1. AlTi3C (Pm-3m, No. 221): DFT (LDA) mean atomic volume 13.9 A^3/atom
2. TaVSi2As2 (P4mm): SevenNet-0 (machine-learned potential) mean atomic volume 15.5 A^3/atom
3. hafnium(IV) nitride (Pnma, No. 62): DFT (PBEsol) mean atomic volume 11.9 A^3/atom [experimental value: Hf3N4 (I-43d): volume = 10.75 Å³/atom (diffraction)]
4. Au8PdMg2 (C2/m, No. 12): SevenNet-l3i5 (machine-learned potential) mean atomic volume 17.6 A^3/atom
5. In4ZnCa5 (P4/mmm, No. 123): PET-OMat-S (machine-learned potential) (remark: doubtful: it relaxed to a cell whose proportions differ from the given one's by over 8%) mean atomic volume 28.0 A^3/atom
6. Ca5SrSe6 (P-62m, No. 189): DFT (PBEsol) mean atomic volume 26.4 A^3/atom
7. Zr4Ca3SrO12 (Pm, No. 6): rigid-ion Morse (force field) mean atomic volume 13.2 A^3/atom
8. Al2GaPSb2 (Imm2, No. 44): hybrid DFT (HSE06) mean atomic volume 26.0 A^3/atom